Formula, Space group, Case, Functional, Remark, Result, experiment
D019 Fe3Sn, P63/mmc, "double counting: fixed, kelvin: 600", "r²SCAN+DMFT at 600 K with a fixed double counting, paramagnetic", -, paramagnet's gap by DMFT 0.0 eV; paramagnet's largest lasting local moment along one axis by DMFT 1.80 μB; largest instantaneous local moment along one axis by DMFT 2.35 μB, -
Fe2Co2Al (01-15), R-3m, -, "PET-MAD, on structures that it relaxed and DFT didn't", "on (01−15), with the saddle 0.27 eV below the gas", "barrier to splitting gaseous H2O by a learned potential, which relaxed the structures 0.00 eV", -
Cs12FeIr3F28, Immm, (11-1) surface, r²SCAN, perhaps lowered by a distortion, surface energy 0.22 J/m², -
Ti2VO5, Cmcm, -, r²SCAN+U, -, shear modulus 74 GPa; Young's modulus 197 GPa, -
ZrMoSi, Pnma, -, r²SCAN, -, energy of the cheapest swap of two unlike atoms 1.62 eV, -
Ca3Pd6Sn5, Pmmn, "neutral Ca vacancy, Ca-rich", r²SCAN, -, formation energy 2.96 eV, -
cubic perovskite RbPaO3, -, "ion: Cu, by: interstitial, directions: 1", "a search for hops corrected in HSE06 (with a learned potential, which alone relaxed some or all structures)", -, "migration barrier for interstitial Cu along the easiest path, by HSE06 1.48 eV", -
Ge2Te2S, Cmc21, -, r²SCAN+rVV10, -, formation energy -0.06 eV per atom, -
Ca7ZnTa32O88, C2, -, HSE, -, calculated band gap 5.01 eV, -
Cs2HoF5 (101), Pnma, -, r²SCAN+rVV10, 4f levels left out, semilocal ionisation energy 6.90 eV; semilocal electron affinity -0.48 eV, -
Sc7CrB16, P6/mmm, -, GGA-PBEsol, -, density 3.96 g/cm³; energy above competing phases 11 meV/atom; states at Fermi level 0.23 per eV per atom, -
FeRh5Ga4, P4/mmm, -, r²SCAN+rVV10, -, largest atomic moment 3.39 μB; magnetisation 0.00 T; size of the spin polarisation at Fermi level 0.00 %; lead of parallel spins over the best other order -12 meV per magnetic atom, -
Ga2BiP, I-42d, -, r²SCAN, -, shear modulus 39 GPa; Young's modulus 96 GPa, -
wolframite-type manganese(II) molybdate, -, -, r²SCAN+U+rVV10, -, hole mass in the lightest direction 2.31 mₑ; hole mass in the heaviest direction 33.41 mₑ; distance from the holes' edge to the other spin's 0.00 eV; holes' distance to the next band at their edge 0.18 eV, -
BaGe2P2, P42mc, -, r²SCAN, -, volume 25.1 Å³ per atom, volume = 24.66 Å³/atom (diffraction)
TbPtSn, P-62m, -, r²SCAN, -, formation energy -1.20 eV per atom, -
La2MgSb4, P-4m2, -, r²SCAN+rVV10, -, shear modulus 30 GPa; Young's modulus 76 GPa, -
Fe15O16, P1, (001) surface, r²SCAN, -, surface energy 0.77 J/m², -
ZnScGaO4 (11-20), R3m, -, r²SCAN, -, surface energy 1.27 J/m², -
Ho2Os2Al, Immm, "neutral vacancy on the aluminum sublattice, Al-rich", r²SCAN, -, formation energy 2.85 eV, -
Sc5Te, P4/mmm, -, r²SCAN, -, density 4.05 g/cm³; energy above competing phases 87 meV/atom; cohesive energy 4.11 eV/atom; states at Fermi level 0.92 per eV per atom, -
Ho8Cr7O28(NO4), I222, -, HSEsol, -, volume 12.3 Å³ per atom, -
NiGe2 (nickel digermanide), Cmce, "(201) surface plane, no spin", RPBE, -, work function 4.39 eV, -
MgTaN2, I41/amd, neutral Mg vacancy, r²SCAN, -, change of the net moment by a vacancy 0.00 μB, -
ScAlO3 perovskite, Pnma, -, DD-RSH-CAM, -, calculated band gap 8.24 eV, -
face-centered cubic metallic lithium, -, no spin, r²SCAN, -, density 0.55 g/cm³; cohesive energy 1.58 eV/atom; states at Fermi level 0.466 per eV per atom, "Li (ccp, Fm-3m): density = 0.5445 g/cm³ (78 K); Li (phase not stated): cohesive energy = 161 kJ/mol, or 1.67 eV per atom (standard atomization enthalpy)"
Zr4PtAl, I422, -, r²SCAN, -, volume 20.5 Å³ per atom, -
BaSnO2, P21/c, -, r²SCANh, -, calculated least direct gap 2.32 eV, -
Nb6OsPt (312), Pm-3, -, r²SCAN, -, work function 3.90 eV, -
PbZn15Ge16O48, R3, -, r²SCANh, -, volume 10.0 Å³ per atom, -
ZnOsO4, Cmmm, -, r²SCAN, -, formation energy -1.25 eV per atom, -
Mg3Hg12NiSe16, Fmm2, -, r²SCAN+rVV10, -, density 7.11 g/cm³; energy above competing phases 52 meV/atom; cohesive energy 2.39 eV/atom, -